First-principles data

Compound  Space group  Case  measured  Theory  Remark  Result
LaCo₃Pd₂  Cmmm, no. 65  -1% uniaxial strain along [010]  -  PBEsol+DMFT  -  calculated bandgap energy 0.0 eV
Hf₂RuCu  Fm3̄m, no. 225  +1.6% uniaxial strain along [110]  -  MS-PBEl  -  average DOS within approximately ±0.2 eV of the Fermi level 0.686 states/eV per atom; ⟨vF⟩ 3.731 10⁵ m/s
SrMoO4  R-3m  on the lattice of SrUO4  -  HSE06  -  calculated Eg^dir 1.627 eV
K₂ThCu₂S₄  C2/m, no. 12  +1% biaxial strain in the (100) plane  -  r2SCAN  without LO-TO splitting  highest Γ-point phonon frequency 310 cm-1
RuGe₂  I4/mcm, no. 140  -  -  HSE06  -  average volume per atom 15 Å^3/atom
Ba₃MgN₂O  P4/mmm, no. 123  -  -  SevenNet-0 (machine-learned potential)  without LO-TO splitting  highest Γ-point phonon frequency 627 cm-1
BaCuSn₃  I4mm, no. 107  -0.5% biaxial strain in the (100) plane  -  r²SCAN+SOC  -  average DOS within approximately ±0.2 eV of the Fermi level 0.243 states/eV per atom
K₂ThI₆  P3̄1m, no. 162  -  -  MS-B86bl  -  direction-averaged hole mass mh (harmonic mean) 1.193 m₀
La2RhSe  R-3m  -  -  r2SCAN  -  a 4.182 Å; c-axis lattice parameter 22.01 Å; density ρ 6.869 g/cm³; average distance from each atom to its closest neighbor 2.981 Å
RbLiZrF₆  P312, no. 149  -  -  B3PW91  -  average volume per atom 18 Å^3/atom
TiPt₃S₈  P3̄m1, no. 164  -  -  LDA  doubtful: it includes the strain energy of another functional's geometry  heat of formation -0.8 eV atom⁻¹
Mo6PtCu  Pm-3  -  -  HSE03  -  average DOS within approximately ±0.2 eV of the Fermi level 0.613 states/eV per atom
YNi₃Zn₂  P6/mmm, no. 191  -  -  HSE06  -  average volume per atom 15 Å^3/atom
AgCd  P4/mmm, no. 123  -  AgCd (Pm-3m): volume 18.46 Å³/atom (diffraction)  r2SCAN  -  average volume per atom 19 Å^3/atom
ScPdCoGa  F4̄3m, no. 216  -  -  PBEsol  not the ground state  speed of sound (longitudinal, polycrystalline) 5.000 km/s; transverse sound velocity vt of the polycrystalline aggregate 2.294 km/s; Debye temperature from elastic constants 317.3 K
Ca₂PtPd  P4/mmm, no. 123  -  -  TM  -  average DOS within approximately ±0.2 eV of the Fermi level 0.294 states/eV per atom; ⟨vF⟩ 6.357 10⁵ m/s
Gd₂Si₂O₇  C2/m, no. 12  +1.5% biaxial strain in the (100) plane  -  r2SCAN  -  maximum local spin moment 6.924 μ_B; strain energy per atom 3.426 meV atom⁻¹; average in-plane normal stress (+ tensile, − compressive) 2.722 GPa
ZnGe₂  Fm3̄m, no. 225  -  -  PET-OMat-S (machine-learned potential)  -  elastic tensor component C11 72.16 GPa; elastic tensor component C12 55.91 GPa; elastic tensor component C44 -110.7 GPa
CaMgAgAuCd  C222₁, no. 20  -  -  r2SCAN  -  density ρ 7.020 g/cm³; average distance from each atom to its closest neighbor 2.840 Å; a 5.981 Å; cell parameter along the b axis 12.78 Å; c-axis lattice parameter 5.962 Å; average Cd-site bond length (8 nearest neighbors) 2.897 Å
LuAgO  P4/nmm, no. 129  -  -  WC  -  heat of formation -2.1 eV atom⁻¹
Ru2AlSi  Fm-3m  +1% uniaxial strain along [110], other dimensions held  -  r2SCAN  without LO-TO splitting  highest Γ-point phonon frequency 354 cm-1
CdHfZn₄  P6/mmm, no. 191  -  -  PET-OMAD-S (machine-learned potential)  -  heat of formation -0.2 eV atom⁻¹
LiB  P6₃/mmc, no. 194  -  -  r2SCAN  -  average volume per atom 11 Å^3/atom
ordered GeS₀.₅Te₀.₅  R3m, no. 160  at 2 GPa  -  r²SCAN+rVV10  -  volumetric change -4.680 %
MnNiO₂  Cmmm, no. 65  at 4 GPa  -  MN15-L  doubtful  calculated bandgap energy 0.0 eV
Hf₂IrPd  Fm3̄m, no. 225  on the lattice of Hf2MnPd  -  PBEsol  -  average distance from each atom to its closest neighbor 2.773 Å; average Ir-site bond length (8 nearest neighbors) 2.773 Å
defect chalcopyrite CdIn2Te4  I-4  at 2 GPa  CdIn2Te4 (I-4) at ambient pressure: volume 34.10 Å³/atom (diffraction)  r2SCAN  -  average volume per atom 34 Å^3/atom
Al2CTe  P-4m2  -  -  PET-OMAD-S (machine-learned potential)  -  frequency of the lowest Γ-point optical mode (negative values denote imaginary frequencies) 149.1 cm-1
full-Heusler TiNi₂In  -  -  -  HSE06  -  calculated bandgap energy 0.0 eV
cinnabar-type HgSe  P3₂21, no. 154  +3% biaxial strain in the (11-20) plane  unstrained HgSe (F-43m): highest zone-centre phonon 132 cm⁻¹ (far-infrared reflectivity)  HSE06+D3(BJ)  without LO-TO splitting  highest Γ-point phonon frequency 228 cm-1
rhombohedral KNbO3  R3m  +0.8% biaxial strain in the (11-20) plane  unstrained KNbO3 (P4mm): volume 12.98 Å³/atom (diffraction)  AM05  -  average volume per atom 13 Å^3/atom
ordered NbAs₀.₂₅P₀.₇₅  Cm, no. 8  -  -  HSE06  -  average DOS within approximately ±0.4 eV of the Fermi level 0.152 states/eV per atom